compound	space group	method	result	observed
intermetallic LiCaBi	Pnma, orthorhombic	HSE06	modulus of elasticity (HSE06) 61 GPa; shear modulus G 25.3 GPa; B (HSE06) 34 GPa; polycrystalline Poisson's ratio 0.199	-
magnesium iron platinum oxide Mg2FePtO6	R3, rhombohedral	HSE06	modulus of elasticity (HSE06) 201 GPa; shear modulus G 77 GPa; B (HSE06) 170 GPa	-
rubidium manganese tin oxide Rb2MnSn3O8	R3m, rhombohedral	HSE06	modulus of elasticity (HSE06) 62 GPa; shear modulus G 23 GPa; K 68 GPa; longitudinal acoustic velocity 4.484 km/s	-
chalcopyrite ZnSiAs2	-	HSE06	modulus of elasticity (HSE06) 118 GPa; shear modulus G 47.4 GPa; B (HSE06) 76 GPa; polycrystalline Poisson's ratio 0.241	-
calcium cobalt iridium oxide Ca2CoIrO6	P2_1/c, monoclinic	HSE06	modulus of elasticity (HSE06) 166 GPa; shear modulus G 63 GPa; K 149 GPa; minimum shear modulus 50.7 GPa; universal elastic anisotropy index A^U 0.217	-
indium bismuth phosphide In2BiP	I-42d, tetragonal	HSE06	modulus of elasticity (HSE06) 62 GPa; HSE06 shear modulus G 24 GPa; K 49.2 GPa	-
tetragonal WBaO4	-	HSE06	modulus of elasticity (HSE06) 67 GPa; HSE06 shear modulus G 26 GPa; K 58.9 GPa	bulk modulus 57 GPa (scheelite, powder x-ray diffraction under pressure)
Cs6OCl4	R-3c, rhombohedral	HSE06	modulus of elasticity (HSE06) 16 GPa; HSE06 shear modulus G 6 GPa; B (HSE06) 11 GPa; specific Young's modulus 4.47 GPa cm³/g	-
columbite-type MgV2O6	Pbcn	HSE06	modulus of elasticity (HSE06) 153 GPa; shear modulus G 58 GPa; B (HSE06) 142 GPa	-
pyrophanite (MnTiO3)	R-3	HSE06	modulus of elasticity (HSE06) 181 GPa; shear modulus G 68.2 GPa; B (HSE06) 178 GPa	bulk modulus 170 GPa
AgP2	P21/c	HSE06	modulus of elasticity (HSE06) 81 GPa; shear modulus G 31 GPa; K 67 GPa; minimum shear modulus 13.5 GPa; relative contribution of the least compressible direction to the bulk compressibility 22.5 %	-
hafnium zirconium nitride Hf2ZrN4	Cmcm, orthorhombic	HSE06	modulus of elasticity (HSE06) 354 GPa; shear modulus G 140.2 GPa; B (HSE06) 249 GPa; polycrystalline Poisson's ratio 0.263	-